First-principles data

1. KSrCuMoO6 (space group F-43m): DFT (r2SCAN) volume 11.8 Å³/atom
2. orthorhombic NiO4Rh2 (space group Imma): DFT (r2SCAN) volume 10.9 Å³/atom
3. tetragonal CrF5NaRb2 (space group P4/mmm): DFT (r2SCAN) volume 17.1 Å³/atom
4. orthorhombic ordered BeSe0.5S0.5 (space group Pna2_1): HSEsol volume 15.4 Å³/atom
5. monoclinic BCaO5Ta (space group C2/c): DFT (r2SCAN) volume 11.0 Å³/atom
6. K2Sr2W3O12 (space group P1): DFT (r2SCAN) volume 18.1 Å³/atom
7. trigonal AgBiSe2 (space group P-3m1): HSEsol volume 24.3 Å³/atom [experiment: AgBiSe2 (R-3m): volume 24.77 Å³/atom (diffraction)]
8. cubic Ca3In4Pt4 (space group I-43m): DFT (r2SCAN) volume 24.3 Å³/atom
9. monoclinic MoO3·H2O (space group Cm): r²SCAN+D4 volume 10.9 Å³/atom
10. Ni7O8 (space group Fm-3m): r²SCAN+U+rVV10 volume 9.4 Å³/atom
11. hexagonal Cu3KS2 (space group P6_3/mmc): hybrid DFT (HSE06) volume 26.7 Å³/atom [experiment: Cu3KS2 (C2/m): volume 18.23 Å³/atom (diffraction)]
12. rhombohedral CoHO2 (space group R3m): r²SCAN+rVV10 volume 7.6 Å³/atom [experiment: CoHO2 (P63/mmc): volume 7.77 Å³/atom (diffraction)]
13. hexagonal Ag5S3Tl (space group P6_3/mcm): DFT (PBE) volume 23.8 Å³/atom
14. tetragonal O4ScTa (space group I-4m2): DFT (r2SCAN) volume 13.2 Å³/atom
15. tetragonal InPr2Sb4 (space group P-4m2): r²SCAN+rVV10 volume 30.1 Å³/atom
16. tetragonal GeHf3O8 (space group I-42m): DFT (PBE) volume 11.1 Å³/atom
17. orthorhombic F2NaOW (space group Pna2_1): r²SCAN+rVV10 volume 12.2 Å³/atom
18. hexagonal Mn6P4Zr (space group P-6m2): DFT (PBE) volume 12.2 Å³/atom
19. tetragonal AlO4SmSr (space group I4mm): DFT (r2SCAN) volume 12.1 Å³/atom
20. orthorhombic Cl5MoTl3 (space group Cmme): r²SCAN+U+rVV10 volume 28.0 Å³/atom
21. tetragonal CoRbS2 (space group I-42d): DFT (r2SCAN) volume 24.0 Å³/atom
22. monoclinic FeMnO3 (space group C2/m): r²SCAN+U volume 11.3 Å³/atom
23. cotunnite-type F2Pb, spin-unpolarized: r²SCAN+rVV10 volume 15.6 Å³/atom [experiment: F2Pb (Pnma): volume 16.01 Å³/atom (diffraction)]
24. Rh2Sb (space group Fm-3m): DFT (r2SCAN) volume 18.0 Å³/atom [experiment: Rh2Sb (Pnma): volume 15.89 Å³/atom (diffraction)]